Computed values

compound; space group; theory; remark; result; measured
LaNiB; P213, No. 198; DFT (r2SCAN); -; heat of formation -0.34 eV per atom; -
SmPd3Al9; R32, No. 155; DFT (PBEsol); 4f levels left out; theoretical bandgap 0.00 eV; -
Cs5LuNi4O10; I-4, No. 82; DFT (r2SCAN); -; net magnetization 0.00 Bohr magnetons per atom; -
Cr9Si7; P312, No. 149; DFT (r2SCAN); -; net magnetization 0.00 Bohr magnetons per atom; -
RaBaGe; F-43m; DFT (r2SCAN); -; heat of formation -0.52 eV per atom; -
Ni2Al2Si; P-3m1; DFT (r2SCAN); -; heat of formation -0.59 eV per atom; -
(112) LiScCo2Pd2Sn2 surface; P4mm, No. 99; DFT (r2SCAN); -; specific surface energy 1.28 J/m^2; -
Y2Rh3AuCd2; P-4m2, No. 115; r2SCAN+rVV10; -; electronic DOS g(EF) 0.318 per eV per atom; -
Y2Zn2O5; Pnma, No. 62; DFT (r2SCAN); -; "calculated density 5.14 g/cm3; energy relative to the most stable decomposition products 84 meV per atom; cohesive energy (E_coh) 5.62 eV per atom"; -
KMgSb; P4/nmm; HSEsol; -; atomic volume 31.1 Å^3/atom; volume 31.65 Å³/atom (diffraction)
Cu2Be2O5; Pca21, No. 29; DFT (r2SCAN); -; heat of formation -1.60 eV per atom; -
MgB2C2; Cmce, No. 64; derived from diffusion Monte Carlo on cohesion (with LDA's fixed nodes) and from the RPA on formation and cohesion (on r2SCAN's orbitals); -; amount by which the random phase approximation underestimates the cohesive energy 0.36 eV per atom; -
ErYO2(SeO4); I41/a; r2SCAN+rVV10; 4f moments left out; net magnetization 0.00 Bohr magnetons per atom; -
Co4Rh7Zn2Ga6Ge; P4/mmm, No. 123; DFT (r2SCAN); the magnetic order is undecided; "largest site-resolved magnetic moment 1.89 μ_B; saturation magnetisation μ_0M_s 0.31 T; absolute spin polarisation at the Fermi level 32 %; ferromagnetic stabilization energy relative to the lowest competing magnetic order 0.0 meV per magnetic atom"; -
FePd2Al3; P4/mmm, No. 123; DFT (r2SCAN); -; "calculated density 7.18 g/cm3; energy relative to the most stable decomposition products 32 meV per atom; cohesive energy (E_coh) 4.61 eV per atom; electronic DOS g(EF) 0.31 per eV per atom"; -
MnFe3PtB4; P42mc, No. 105; DFT (r2SCAN); -; heat of formation -0.30 eV per atom; -
Nb10V14GaSn7H2; Pmm2; DFT (r2SCAN); -; net magnetization 0.00 Bohr magnetons per atom; -
Mn2CrOsO6; R3, No. 146; r2SCAN+U; -; "G 83 GPa; Young's modulus E 219 GPa"; -
TiV3N4; Pm-3m, No. 221; DFT (r2SCAN); -; net magnetization 0.00 Bohr magnetons per atom; -
In2SbTe2; C2/m, No. 12; r2SCAN+rVV10; -; "calculated density 6.22 g/cm3; energy relative to the most stable decomposition products 24 meV per atom; cohesive energy (E_coh) 2.95 eV per atom"; -
Al4GeC2; P-3m1; DFT (r2SCAN); -; heat of formation -0.05 eV per atom; -
Hf4Ta2C3N2; R-3m, No. 166; DFT (r2SCAN); -; atomic volume 12.5 Å^3/atom; -
TaCoSi2; P4/nmm, No. 129; DFT (r2SCAN); -; net magnetization 0.00 Bohr magnetons per atom; -
YCoGe2; Cmcm; the RPA on formation and cohesion (on r2SCAN's orbitals); from ferromagnetic hcp Co; ΔEf^RPA -0.64 eV per atom; -
Ru3Bi5; Cmce; r2SCAN+rVV10; -; net magnetization 0.00 Bohr magnetons per atom; -
ZrMoO4; I41md, No. 109; DFT (r2SCAN); -; heat of formation -2.81 eV per atom; -
TaNb2Te5; C2/m, No. 12; r2SCAN+rVV10; -; "calculated density 8.01 g/cm3; energy relative to the most stable decomposition products 34 meV per atom; cohesive energy (E_coh) 4.78 eV per atom; electronic DOS g(EF) 0.55 per eV per atom"; -
Y2NiSnSe6; P21/c, No. 14; r2SCAN+rVV10; -; "calculated density 5.98 g/cm3; energy relative to the most stable decomposition products 73 meV per atom; cohesive energy (E_coh) 4.56 eV per atom"; -
Ce2MnSe4; P21, No. 4; DFT (r2SCAN); -; atomic volume 27.7 Å^3/atom; -
Nb2VMn6; Cm, No. 8; DFT (r2SCAN); -; "G 84 GPa; Young's modulus E 191 GPa"; -
CuAu2TiSe4; R-3m; r2SCAN+rVV10; the magnetic order is undecided; net magnetization 0.04 Bohr magnetons per atom; -
Co4Sn; R-3m, No. 166; DFT (r2SCAN); -; "calculated density 9.17 g/cm3; energy relative to the most stable decomposition products 149 meV per atom; cohesive energy (E_coh) 4.28 eV per atom; electronic DOS g(EF) 0.92 per eV per atom"; -